crystal; symmetry; case; expt.; method; remark; result
CuPt-ordered GaAlAs2; R3m; at 0.5 GPa; -; WC; -; theoretical direct gap E_g,dir 0.809 eV
monoclinic GaAl3N4; C2/m, monoclinic; (001)-plane biaxial strain: -0.5%; GaAl3N4 (alloy, P63mc): band gap = 5.2 eV (film, doped, 295 K, photoluminescence); M08-SO; -; theoretical direct gap E_g,dir 8.313 eV
Sr4SnTe5; I4/mmm; -; -; PBEsol; -; theoretical direct gap E_g,dir 0.819 eV
rhombohedral KYSe2; R-3m, rhombohedral; -; -; HISS; -; theoretical direct gap E_g,dir 4.157 eV
trigonal Hf4SnS6Se4; P3m1, trigonal; -; -; HSEsol; -; theoretical direct gap E_g,dir 2.017 eV
tetragonal Ag2AuTlTiSe4; P-42m, tetragonal; -; -; HSE12; -; "theoretical direct gap E_g,dir 2.782 eV; direction-averaged hole mass m_h (harmonic mean) 0.552 m₀; G_Hill 5.26 GPa; aggregate Young's modulus Y (VRH) 14.99 GPa; elastic tensor component C11 49.11 GPa; elastic tensor component C12 24.69 GPa"
tetragonal Ga4As2BiP; I-4, tetragonal; -; -; TPSS; doubtful: the gap is so narrow that the bands may be crossed or inverted; theoretical direct gap E_g,dir 0.052 eV
monoclinic Ca2InSbO6; C2/m, monoclinic; -; Ca2InSbO6 (P21/c): band gap = 4.5 eV (powder, diffuse reflectance); RS-DDH; -; theoretical direct gap E_g,dir 4.810 eV
rhombohedral Ga2TeS; R3m, rhombohedral; -; -; r2SCAN+D3(BJ); -; theoretical direct gap E_g,dir 0.980 eV
MgZnTe2; P-4m2; +1.2% uniaxial strain along [001]; -; DD-r2SCANH; -; theoretical direct gap E_g,dir 2.833 eV
chalcopyrite magnesium silicon phosphide; I-42d, tetragonal; ε_[100] = +3%, uniaxial; unstrained MgSiP2 (chalcopyrite, I-42d): band gap = 2.34 eV (UV-vis-NIR transmittance); r2SCAN; -; theoretical direct gap E_g,dir 1.491 eV
InGaS3; Cmc21; -1.5% biaxial strain in the (010) plane; unstrained InGaS3 (P61): band gap = 2.73 eV (imaging spectroscopic ellipsometry); HSE06+D3; doubtful: the cell isn't fully relaxed; "theoretical direct gap E_g,dir 3.222 eV; energy relative to the unstrained structure 4.560 meV per atom; mean in-plane stress σ_∥ (positive = tensile) -3.861 GPa"
rhombohedral Na2InYI6; R3, rhombohedral; -; -; DD-PBE0; -; theoretical direct gap E_g,dir 4.231 eV
tetragonal Ga2AlP2As; I-4m2, tetragonal; at a pressure of 2 GPa; -; HSE06; -; theoretical direct gap E_g,dir 2.321 eV
RbLiZnO2; I-4m2; -; -; LDA; -; theoretical direct gap E_g,dir 2.151 eV
BeZn2CdS4; P-42m; -; -; GLLB-SC; -; theoretical direct gap E_g,dir 3.741 eV